Computed values

DFT-LDA predicts that Si$_{3}$C$_{2}$Ge in P3m1, #156 has a density of states within about 0.4 eV of the Fermi level of 0.209 states/eV per atom.
MACE-MPA-0 (machine-learned potential) gives La$_{2}$LuAlO$_{6}$ in R3, #146 a formation energy of -3.42 eV/atom.
PET-OMAD-S (machine-learned potential) predicts that ZrTiGe$_{2}$ in P$\bar{6}$m2, #187 (remark: without LO-TO splitting) has a highest zone-center phonon of 298 cm-1.
MACE-MPA-0 (machine-learned potential) predicts that HfVN2 in Pmmn has a bulk modulus of 232 GPa.
DFT (PBE) gives WC in P6$_{3}$mc, #186 (+1.2% equibiaxial strain in (0001)) a volume of 12.3 Å³/atom. In the lab, unstrained WC (P-6m2) shows a volume of 10.32 Å³/atom (diffraction).
WC predicts that La$_{2}$FeAlO$_{6}$ in P4/mmm, #123 (remark: doubtful) has a largest spin moment on one atom of 2.045 μB.
PBE+D3(BJ) gives rhombohedral WS$_{2}$ (-0.75% equibiaxial strain in (0001)) an electron effective mass of 0.50 m_e.
MACE-MPA-0 (machine-learned potential) gives VNbC$_{2}$ in P$\bar{6}$m2, #187 a lowest optical phonon at the zone centre (negative if imaginary) of 146.0 cm⁻¹.
HSE06@PBE predicts that ZnO (+0.75% equibiaxial strain in (0001)) has a calculated band gap of 2.58 eV. In the lab, unstrained ZnO (P63mc) shows a band gap of 3.2 eV (bulk).
MACE-MPA-0 (machine-learned potential) gives CuFeV$_{2}$O$_{7}$ in C2, #5 a volume of 12.7 Å³/atom.
SevenNet-l3i5 (machine-learned potential) gives CsPbCl$_{3}$ in R3m, #160 (-1% equibiaxial strain in (0001)) (remark: doubtful; without LO-TO splitting) a highest zone-center phonon of 121 cm-1.
DFT (PBE) predicts that HgZnS2 in R3m (-2.4% biaxial strain in the (11-20) plane) has a volume of 22.9 Å³/atom.